{"compound": "Cd2MnO4", "space_group": "Fmmm", "method": "DFT-PBEsol", "volume [Å3/atom]": 11.2}
{"compound": "LaAlO3", "space_group": "P3m1", "method": "DFT-PBEsol", "volume [Å3/atom]": 13.1, "observed": "LaAlO3 (Pm-3m): volume = 11.08 Å³/atom (diffraction)"}
{"compound": "LiCaGaAs2", "space_group": "P3m1", "system": "-1.2% biaxial strain parallel to (0001)", "method": "DFT-PBE", "volume [Å3/atom]": 21.6}
{"compound": "Fe2CoPdNi4", "space_group": "Pmmm", "system": "-2.25% [010] uniaxial strain", "method": "EAM (force field)", "volume [Å3/atom]": 11.7}
{"compound": "Al3P2As", "space_group": "P3m1", "system": "-1.5% uniaxial strain along [0001]", "method": "DFT-PBE", "volume [Å3/atom]": 21.6}
{"compound": "α-quartz-type FePO4", "space_group": "P3121", "system": "-1% biaxial strain in the (11-20) plane", "method": "DFT-PBEsol", "remark": "not the ground state", "volume [Å3/atom]": 14.0, "observed": "unstrained FePO4 (P3121): volume = 13.94 Å³/atom (diffraction)"}
{"compound": "Pb2TiNbO6", "space_group": "P4/mmm", "system": "at 2.5 GPa", "method": "PET-OMAD-S (machine-learned potential)", "volume [Å3/atom]": 12.5}
{"compound": "Ni2OS", "space_group": "P-6m2", "system": "at 10 GPa", "method": "LAK", "volume [Å3/atom]": 10.7}
{"compound": "Y2Sc2InN5", "space_group": "I4mm", "system": "+2% biaxial strain parallel to (001)", "method": "DFT-PBE", "volume [Å3/atom]": 13.7}
{"compound": "ZrTe2", "space_group": "P-3m1", "method": "r2SCAN+rVV10", "volume [Å3/atom]": 31.0}
{"compound": "Hf3ZrN4", "space_group": "C2/m", "method": "MACE-MPA-0 (machine-learned potential)", "volume [Å3/atom]": 11.8}
{"compound": "La7Rh3", "space_group": "P63mc", "method": "DFT-PBE", "volume [Å3/atom]": 29.6}
{"compound": "Mg4InNbO8", "space_group": "I-4", "method": "DFT-PBE", "volume [Å3/atom]": 14.1}
{"compound": "HgBa2CoO4", "space_group": "P4/mmm", "system": "+1.5% uniaxial strain along [100]", "method": "DFT-PBEsol", "volume [Å3/atom]": 17.6}
{"compound": "Hf2ZrTiO8", "space_group": "P-42m", "method": "MACE-MPA-0 (machine-learned potential)", "volume [Å3/atom]": 11.0}
{"compound": "wurtzite AlP", "space_group": "P63mc", "method": "GFN1-xTB (tight binding)", "volume [Å3/atom]": 21.5}